## MgZnNF [#187]
PBEsol results
lattice constant a: 3.510 Å
lattice constant c: 4.460 Å
density: 4.282 g/cm³
mean distance to the nearest neighbour: 2.027 Å
shortest distance from Zn to its first shell of neighbours: 2.027 Å
longest distance from Zn to its first shell of neighbours: 2.230 Å

## Ti2Nb3N5 [#12], +2% strain applied along the [100] axis
r²SCAN results
lattice constant a: 10.50 Å
lattice constant b: 3.027 Å
lattice constant c: 7.488 Å
density: 7.163 g/cm³
mean distance to the nearest neighbour: 2.143 Å
shortest distance from Nb to its first shell of neighbours: 2.199 Å

## Gd9W4Sb [#194]
PBE+U results
lattice constant a: 9.746 Å
lattice constant c: 9.294 Å

## Ni2Cu3Al3 [#187]
PBE results
lattice constant a: 4.050 Å
lattice constant c: 7.501 Å
density: 6.063 g/cm³
mean distance to the nearest neighbour: 2.397 Å

## ZrS2 [#225]
PBE+D3(BJ) results
lattice constant a: 6.198 Å
density: 4.334 g/cm³
mean distance to the nearest neighbour: 2.684 Å
shortest distance from Zr to another atom: 2.684 Å
lab value: ZrS2 (P-3m1): density = 3.82 g/cm³ (pycnometry)

## Ba4Zr3PbO12 [#229]
LDA results
lattice constant a: 8.359 Å
density: 6.950 g/cm³
mean distance to the nearest neighbour: 2.246 Å

## ordered Ge0.25Si0.75O2 [#71], under 2 GPa pressure
PBEsol results
lattice constant a: 5.456 Å
lattice constant b: 5.974 Å
lattice constant c: 6.021 Å
density: 4.821 g/cm³
mean distance to the nearest neighbour: 1.776 Å
shortest distance from O to its first shell of neighbours: 1.760 Å

## ordered Sn0.5Ge0.5Se0.5Te0.5 [#26], +2% (100) biaxial strain
r2SCAN+rVV10 results
lattice constant a: 4.091 Å
lattice constant b: 4.670 Å
lattice constant c: 12.03 Å
density: 5.750 g/cm³
mean distance to the nearest neighbour: 2.649 Å
shortest distance from Se to its first shell of neighbours: 2.525 Å

## 4H-SiC [#186], -1.2% (0001) biaxial strain
PBE results
lattice constant a: 3.057 Å
lattice constant c: 10.15 Å
density: 3.242 g/cm³
mean distance to the nearest neighbour: 1.877 Å
shortest distance from Si to its first shell of neighbours: 1.876 Å
longest distance from Si to its first shell of neighbours: 1.901 Å
lab value: unstrained SiC (4H, P63mc): a = 3.08 Å (may contain about 1 at% Al, X-ray diffraction), density = 3.2 g/cm³

## Mn3FeSi4 [R3]
PBEsol results
lattice constant a: 6.306 Å
lattice constant c: 7.691 Å
density: 6.264 g/cm³
mean distance to the nearest neighbour: 2.257 Å
shortest distance from Si to its first shell of neighbours: 2.244 Å
longest distance from Si to its first shell of neighbours: 2.772 Å

## wurtzite CdSe, +1.6% (11-20) biaxial strain
PBEsol results
lattice constant a: 4.342 Å
lattice constant c: 7.143 Å
density: 5.545 g/cm³
mean distance to the nearest neighbour: 2.646 Å
shortest distance from Cd to its first shell of neighbours: 2.646 Å
longest distance from Cd to its first shell of neighbours: 2.660 Å
lab value: unstrained CdSe (hexagonal, P63mc): density = 5.68 g/cm³ (single crystal, 293 K); unstrained CdSe (hexagonal, point group 6mm, P63mc): a = 4.3 Å (single crystal)

## VNbO4 [#47], +1% (001) biaxial strain
PBE results
lattice constant a: 3.006 Å
lattice constant b: 6.757 Å
lattice constant c: 6.698 Å
density: 5.074 g/cm³
mean distance to the nearest neighbour: 2.001 Å
shortest distance from O to its first shell of neighbours: 1.989 Å

## α-Pb3V2O8
PBEsol results
lattice constant a: 9.354 Å
lattice constant b: 6.236 Å
lattice constant c: 7.438 Å
density: 7.314 g/cm³
mean distance to the nearest neighbour: 1.879 Å
β of the conventional cell: 117.0 °
lab value: a = 9.348 Å (diffraction, on the paper's own axes)

## NiCr3O7 [#148]
PBE+U results
lattice constant a: 7.732 Å
lattice constant c: 14.68 Å

## monoclinic InGaO3 [#12], -1% strain applied along the [010] axis
PBEsol results
lattice constant a: 13.06 Å
lattice constant b: 3.201 Å
lattice constant c: 6.025 Å
density: 6.264 g/cm³
mean distance to the nearest neighbour: 1.900 Å
shortest distance from Ga to its first shell of neighbours: 1.829 Å

## Th2S3-type Ti2O3
PBE results
lattice constant a: 7.878 Å
lattice constant b: 2.852 Å
lattice constant c: 8.195 Å
density: 5.184 g/cm³
mean distance to the nearest neighbour: 2.053 Å
lab value: a = 7.824, b = 2.85, c = 8.121 Å (powder, synchrotron X-ray diffraction, on the paper's own axes); Ti2O3 (hexagonal, R-3c): density = 4.6 g/cm³ (theoretical density)

## jacutingaite (Pt2HgSe3)
PBE results
lattice constant a: 7.500 Å
lattice constant c: 5.457 Å
density: 10.34 g/cm³
mean distance to the nearest neighbour: 2.555 Å
lab value: a = 7.348, c = 5.295 Å (powder X-ray diffraction), density = 10.9 g/cm³ (jacutingaite, synthetic)

## ordered W0.75Mo0.25S2 [#187]
rVV10 results
lattice constant a: 3.214 Å
lattice constant c: 24.93 Å
density: 6.730 g/cm³
mean distance to the nearest neighbour: 2.439 Å
shortest distance from Mo to its first shell of neighbours: 2.435 Å
longest distance from Mo to its first shell of neighbours: 2.435 Å

## ordered In0.5Ga0.5S [#187]
PBE+D3(BJ) results
lattice constant a: 3.733 Å
lattice constant c: 15.83 Å
density: 4.324 g/cm³
mean distance to the nearest neighbour: 2.445 Å
shortest distance from In to its first shell of neighbours: 2.499 Å
longest distance from In to its first shell of neighbours: 2.779 Å

## LuPb2AsO6 [#123]
PBEsol results
lattice constant a: 4.135 Å
lattice constant c: 7.819 Å
density: 9.443 g/cm³
mean distance to the nearest neighbour: 2.120 Å

## BaFe2GeO6 [Cc]
PBE+U results
lattice constant a: 10.90 Å
lattice constant b: 9.451 Å
lattice constant c: 5.560 Å
β of the conventional cell: 108.2 °

## RbMnFeF6 [#15]
PBE+U results
lattice constant a: 10.66 Å
lattice constant b: 10.71 Å
lattice constant c: 7.505 Å
β of the conventional cell: 134.5 °

## Mg3Be3Zn2S8 [#12]
PBE results
lattice constant a: 24.80 Å
lattice constant b: 3.476 Å
lattice constant c: 6.610 Å
density: 2.887 g/cm³
mean distance to the nearest neighbour: 2.266 Å
β of the conventional cell: 100.3 °

## CoCu3 [Fm-3m]
PBE results
lattice constant a: 5.737 Å
density: 8.781 g/cm³
mean distance to the nearest neighbour: 2.484 Å

## Cr2CoV6O18 [P-1]
PBE+U results
lattice constant a: 4.871 Å
lattice constant b: 7.264 Å
lattice constant c: 9.002 Å

## NbTaAl6 [C2/m], -1% biaxial strain in the (001) plane
PBE results
lattice constant a: 9.333 Å
lattice constant b: 3.818 Å
lattice constant c: 7.740 Å
density: 5.737 g/cm³
mean distance to the nearest neighbour: 2.716 Å
shortest distance from Al to its first shell of neighbours: 2.712 Å

## ZrTiN2 [P-6m2], -0.75% biaxial strain in the (0001) plane
PBEsol results
lattice constant a: 3.025 Å
lattice constant c: 5.274 Å
density: 6.638 g/cm³
mean distance to the nearest neighbour: 2.168 Å
shortest distance from N to its first shell of neighbours: 2.146 Å
longest distance from N to its first shell of neighbours: 2.232 Å

## Cr2O3 [R-3c]
PBEsol results
lattice constant a: 4.847 Å
lattice constant c: 13.74 Å
density: 5.418 g/cm³
mean distance to the nearest neighbour: 1.939 Å
lab value: a = 4.953, c = 13.578 Å (diffraction), density = 5.21 g/cm³ (eskolaite, 298 K)

## GaAl2P3 [P3m1]
PBEsol results
lattice constant a: 3.861 Å
lattice constant c: 9.456 Å
density: 2.946 g/cm³
mean distance to the nearest neighbour: 2.363 Å

## Ga4Al2N3As3 [#156], -3% (0001) biaxial strain
r²SCAN results
lattice constant a: 3.491 Å
lattice constant c: 17.85 Å
density: 5.287 g/cm³
mean distance to the nearest neighbour: 2.087 Å
shortest distance from Ga to its first shell of neighbours: 1.952 Å
longest distance from Ga to its first shell of neighbours: 2.398 Å

## ZnSiN2 [#156], -0.5% strain applied along the [0001] axis
PBEsol results
lattice constant a: 3.047 Å
lattice constant c: 5.184 Å
density: 4.840 g/cm³
mean distance to the nearest neighbour: 1.779 Å
shortest distance from Si to its first shell of neighbours: 1.653 Å
longest distance from Si to its first shell of neighbours: 1.653 Å

## NbFe6Ge6 [#191]
PBEsol results
lattice constant a: 4.918 Å
lattice constant c: 7.934 Å
density: 8.631 g/cm³
mean distance to the nearest neighbour: 2.474 Å
lab value: a = 5.01, c = 8.013 Å (powder, neutron diffraction)